A sheet of HfZrSe4 was studied in DFT (PBEsol), where its ionization potential (IP) equals 5.49 eV. When SeZn (F-43m) is measured, the surface energy is 0.6 J/m² ((110) face, fracture energy, fracture experiments). A (11-20) slab of hexagonal SeZn (4.0 Å thick) was studied in PET-OMAD-S+D3(BJ) (machine-learned potential), where its surface energy per unit area equals 0.56 J/m2. The (111) surface of vacancy-ordered double perovskite Cs2SnCl6 (Fm-3m) (18.6 Å film) was studied in HSE06@PBE, where its electron affinity χ equals 3.66 eV. When Si3N4 (P31c) is measured, the formation enthalpy is -828.7 kJ/mol (powder, 298.15 K, fluorine combustion calorimetry). α-Si3N4 (P31c) was studied in DFT (PBE) (remark: doubtful: it includes the strain energy of another functional's geometry), where its ΔEf equals -1.09 eV atom⁻¹. Within DFT (PBEsol), Sb4Se3Te3 (C2/m, No. 12) is found to have a volume of 28.9 A^3/atom. Within PW91, FeNiB (Ima2) is found to have an average DOS within approximately ±0.2 eV of the Fermi level of 0.803 states/eV per atom, a degree of spin polarisation around EF of -33.31 % and a maximum local spin moment of 1.729 Bohr magnetons. A neutral Ge vacancy (site 2 of 2) in GeSi2N4 (Pm) (28-atom cell, from the pure elements) was studied in MACE-MPA-0 (machine-learned potential), where its energy of formation equals 9.21 eV. Al2CoCu3 (R-3m, No. 166) was studied in PET-OMat-S (machine-learned potential), where its lowest optical-branch frequency at the BZ center (negative for an imaginary mode) equals 60.64 1/cm. Within BLYP, a free-standing 2D crystal of GeTe is found to have an electron affinity χ of 3.04 eV. Within DFT (PBEsol), a (010) slab of Bi2Sb2SeTe5 (Cm, No. 8) (8.6 Å thick) is found to have a surface energy per unit area of 0.39 J/m2. Within r2SCAN+SOC, a (0001) slab of Al2Sn (P6_222, No. 180) (13.0 Å thick) is found to have an average DOS within approximately ±0.2 eV of the Fermi level of 0.439 states/eV per atom. P_{Si} (site 5 of 5) in Ge3Si5 (P1, No. 1) (substitution level 1/20) was studied in DFT (PBEsol), where its energy of substitution equals 0.20 eV. Within PET-OMAD-S (machine-learned potential), AlBLi2S4 (I-4, No. 82) is found to have a bulk modulus K of 56 GPa. Within r2SCAN meta-GGA, N8Si3Zr3 (Pm, No. 6) (remark: doubtful: it includes the strain energy of another functional's geometry) is found to have a ΔEf of -1.28 eV atom⁻¹. The (11-20) surface of CdHgSeTe (R3m) (6.7 Å film) was studied in DFT (PBEsol), where its avg. NN distance rNN equals 2.650 Å, its separation of the film's two opposite outermost atomic planes equals 4.999 Å and its shortest interatomic distance d_min equals 2.584 Å. Experimentally, CHf (phase not stated) has a mean surface energy of 1.825 J/m² (1773 K, multiphase equilibrium). Within DFT (PBE), a (001) slab of NaCl-type CHf (11.6 Å thick) is found to have a surface energy per unit area of 1.73 J/m2. A (11-20) slab of Al5As3PSb (R3m, No. 160) (6.1 Å thick) was studied in r2SCAN meta-GGA, where its electron affinity χ equals 4.95 eV. Bi2InSbTe6 (Cm, No. 8) was studied in PET-OMat-S+D3(BJ) (machine-learned potential), where its ΔEf equals -0.20 eV atom⁻¹. Within rev-vdW-DF2, NbMoSSe3 (P3m1) (remark: doubtful) is found to have an average DOS within approximately ±0.4 eV of the Fermi level of 0.377 states/eV per atom. AlAsIn2P2 (Cm, No. 8) was studied in LAK, where its me* equals 0.17 m₀. A neutral O vacancy (next to 2 Ge and 1 Ti) in TiSnGe2O8 (Cmmm) (24-atom cell) was studied in PBE0, where its theoretical width of the largest electronic gap close to EF equals 1.736 eV and its theoretical highest occupied to lowest unoccupied eigenvalue gap equals 1.736 eV. A (10-10) slab of 2H-CSi (P6_3mc, No. 186) (10.7 Å film with H-terminated surfaces) was studied in DFT (PBEsol), where its ionization potential (IP) equals 4.94 eV. Measurements on BeNi (B2, Pm-3m) find a density of 6.25 g/cm³. Within DFT (PBE), BeNi (R-3m, No. 166) is found to have a lattice parameter along the a axis of 3.693 Å, a cell length c of 4.521 Å, a density of 6.316 g/cc, an avg. NN distance rNN of 2.260 Å and an average bond length from Be to its 8 closest atoms of 2.261 Å. Zn_{In} in damiaoite (In2Pt) (substitution level 1/16) was studied in DFT (PBEsol), where its average DOS within approximately ±0.4 eV of the Fermi level equals 0.406 states/eV per atom.